MnPd2Al (space group P4/mmm, No. 123)
functional: vdW-DF2
remark: not the ground state
net magnetic moment: 1.02 μB per atom

Co21NiPt2 (space group Immm, No. 71)
functional: rMS-RPBEl
net magnetic moment: 1.63 μB per atom

NbFe4Co (space group F-43m, No. 216)
functional: DFT-PBEsol
net magnetic moment: 1.23 μB per atom

Ni4Cu5 (space group I4/mmm, No. 139)
functional: r2SCAN+rVV10
net magnetic moment: 0.19 μB per atom

TiCo5Al4 (space group P4/mmm, No. 123), +1% strain applied along the [110] axis
functional: DFT-r2SCAN
net magnetic moment: 0.04 μB per atom

UCu2Si2 (space group I4/mmm, No. 139)
functional: optB88-vdW
net magnetic moment: 0.48 μB per atom
experiment: saturation moment per atom 0.35 μB (single crystal, 2 K, magnetisation)

VPt2Se3Te3 (space group P31m, No. 157)
functional: r2SCAN+D3(BJ)
net magnetic moment: 0.17 μB per atom

Co4Cu (space group I4/m, No. 87)
functional: DFT-r2SCAN
net magnetic moment: 1.47 μB per atom

Mn7Ga (space group I4/mmm)
functional: DFT-PBEsol
net magnetic moment: 0.30 μB per atom

MnFeRhGe (space group F-43m)
functional: WC
net magnetic moment: 1.01 μB per atom

Nb3MnFe2 (space group P4/mmm)
functional: optB88-vdW
remark: doubtful
net magnetic moment: 0.31 μB per atom

Ba2AgNiSb2 (space group P-6m2)
functional: GAM
net magnetic moment: 0.05 μB per atom

ScHf2Fe9 (space group R-3m), +1.5% biaxial strain in the (0001) plane
functional: DFT-PBEsol
net magnetic moment: 1.12 μB per atom

Pb2VO4 (space group I4/mmm)
functional: PBEsol+SOC
net magnetic moment: 0.14 μB per atom

UAuGa (space group P63/mmc)
functional: PBEsol+SOC
net magnetic moment: 0.82 μB per atom

Ti3FePdNi3 (space group P4mm)
functional: DFT-r2SCAN
net magnetic moment: 0.76 μB per atom

CdI2-type FeBr2 (space group P-3m1, No. 164), up-up-down spin configuration
functional: DFT (LDA)
net magnetic moment: 0.42 μB per atom
experiment: FeBr2 (P-3m1): saturation moment per atom 1.416 μB (in a saturating field, 4.2 K, magnetization above the metamagnetic transition at 3.15 T)

CrZn3 (space group I4/mmm, No. 139), magnetic moments reversed on every other (110) plane
functional: MS0
net magnetic moment: 0.00 μB per atom

CrSi (space group Pm-3m, No. 221)
functional: DFT-r2SCAN
net magnetic moment: 0.95 μB per atom

MnFeAu4Pd3 (space group P1, No. 1)
functional: DFT-PBEsol
net magnetic moment: 0.85 μB per atom

AgCeCu2 (space group P63/mmc, No. 194)
functional: DFT-PBEsol
net magnetic moment: 0.14 μB per atom

Mn2NiGaN (space group P4/mmm, No. 123)
functional: DFT-PBEsol
net magnetic moment: 0.64 μB per atom

Gd2HgPtAl8Ge4 (space group C2/m)
functional: HSEsol
net magnetic moment: 0.89 μB per atom

HfVSn3S10 (space group P3m1, No. 156)
functional: PBE0-1/3
net magnetic moment: 0.07 μB per atom

W2VSe4Te2 (space group P3m1, No. 156)
functional: DFT (LDA)
net magnetic moment: 0.05 μB per atom

InCoF6 (space group R-3, No. 148)
functional: DFT-r2SCAN
net magnetic moment: 0.50 μB per atom

Tl2MnSnTe4 (space group I-42m, No. 121)
functional: DFT-r2SCAN
net magnetic moment: 0.00 μB per atom

NiCN2 (space group Cmcm, No. 63)
functional: DFT-r2SCAN
net magnetic moment: 0.00 μB per atom

Fe3B2 (space group P4/mbm, No. 127), at a pressure of 6 GPa
functional: DFT (LDA)
net magnetic moment: 0.94 μB per atom

SrMgCoGa2 (space group P4/mmm, No. 123), ferromagnetic configuration
functional: DFT-r2SCAN
net magnetic moment: 0.22 μB per atom

Mo4Cr3WMn4Mg4 (space group P-43m, No. 215)
functional: DFT-r2SCAN
remark: doubtful
net magnetic moment: 1.11 μB per atom

Hf4VS8Te2 (space group P3m1, No. 156)
functional: MVS
net magnetic moment: 0.08 μB per atom